First-principles data

[EV93] Sc3Y2Ga2N7 (R3m), +2.4% biaxial strain in the (0001) plane, other dimensions held: calculated smallest direct gap = 1.426 eV
[B3PW91] PbH4 (I-43m): calculated smallest direct gap = 7.105 eV
[HSE06] orthorhombic CaF4Mg (Cmcm): calculated smallest direct gap = 8.185 eV
[HSE06] CsIH6 (R-3m): calculated smallest direct gap = 2.428 eV, median energy of the optical transitions = 4.709 eV
[HSE06] orthorhombic Ga2O5Pb2 (Immm): calculated smallest direct gap = 3.128 eV
[HSE06+D3(BJ)] hexagonal ordered BBr1.5I1.5 (P-6), at a pressure of 3 GPa: calculated smallest direct gap = 3.246 eV
[DD-r2SCANH] cubic C12O12Ru4S4 (I-43m), at a pressure of 3 GPa: calculated smallest direct gap = 4.605 eV
[r2SCAN] monoclinic Ca2MoO5 (C2), -2.25% equibiaxial strain in (001), other strain components zero: calculated smallest direct gap = 3.443 eV
[r2SCAN+rVV10] tetragonal AlH5Na2 (P4/mmm), +3.6% equibiaxial strain in (110), other strain components zero: calculated smallest direct gap = 2.540 eV
[HSE06] trigonal BaCu2P2Zn (P-3m1) (remark: doubtful): calculated smallest direct gap = 0.642 eV
[LDA] CaTa2O6 (P4/mmm), on the lattice of SrTa2O6: calculated smallest direct gap = 2.663 eV
[HSE06] Hf2RuPdBi2 (I-42d) (remark: doubtful: two programs disagree under PBEsol): calculated smallest direct gap = 0.690 eV
[Hartree-Fock] In3Al3P2As4 (P3m1): calculated smallest direct gap = 7.177 eV
[HSE06] tetragonal cobalt oxyfluoride (CoOF) (P4_12_12), +−+− spin arrangement (remark: doubtful): calculated smallest direct gap = 1.571 eV
[LDA] C18H24N2O4 (P-1): calculated smallest direct gap = 1.079 eV
[mBJ] BaSrCa2As2O (I4mm): calculated smallest direct gap = 1.450 eV
[HSE06+D3] monoclinic C4H4N8O2 (P2_1/c), uniaxial strain ε = +2.4% along [001]: calculated smallest direct gap = 3.626 eV, hole mass (harmonic mean over directions) = 4.027 m_e, energy relative to the unstrained cell = -0.048 meV/atom, uniaxial stress, positive in tension = 0.063 GPa
[HSE06+D3(BJ)] monoclinic GePdS4 (P2/m): calculated smallest direct gap = 1.530 eV
[HSE06] orthorhombic Ag2BaO3SeSi (Cmm2): calculated smallest direct gap = 1.659 eV, hole mass (harmonic mean over directions) = 1.135 m_e
[HSE06] trigonal ordered Mg0.25Zn0.75S0.75Te0.25 (P3m1), sheared by +6.75% between the [0001] and [1-100] axes: calculated smallest direct gap = 1.328 eV
[HSE06] tetragonal GeLi2MgSe4 (I-42m): calculated smallest direct gap = 2.748 eV
[LDA] monoclinic KOTl (C2/m): calculated smallest direct gap = 1.675 eV
[HSE06] monoclinic C3H6CrN2O6 (P2_1/m), (001) in-plane biaxial strain of -0.75%: calculated smallest direct gap = 2.872 eV, hole mass (harmonic mean over directions) = 4.868 m_e
[GLLB-SC] monoclinic PtS8TiZr2 (P2/m), uniaxial strain ε = +3.6% along [010]: calculated smallest direct gap = 1.183 eV
[HSE06] CaC2-III (C2/m): calculated smallest direct gap = 4.149 eV
[HSE06] trigonal HgPbS (P3m1): calculated smallest direct gap = 1.510 eV
[r2SCAN] rhombohedral CuNbO3 (R-3), in the MnNbO3 lattice: calculated smallest direct gap = 1.321 eV [observed: unstrained CuNbO3 (C2/m): smallest direct gap = 2.09 eV (powder, diffuse reflectance)]
[TPSSh] monoclinic CuKPRb (P2_1/m): calculated smallest direct gap = 1.789 eV
[PBEsol] Cd3HfSe2Br6 (P21/c), on the lattice of Hg3HfSe2Br6: calculated smallest direct gap = 2.365 eV
[HSE06] tetragonal Bi2MgO6 (P4_2/mnm), uniaxial strain ε = +3% along [110]: calculated smallest direct gap = 0.983 eV [observed: unstrained Bi2MgO6 (P42/mnm): optical gap = 1.8 eV (diffuse reflectance)]
[r2SCAN0] stannite-type Cu2HgSiTe4, at a pressure of 2 GPa: calculated smallest direct gap = 1.720 eV
[DD-RSH-CAM] RhSeBr (P3m1): calculated smallest direct gap = 2.310 eV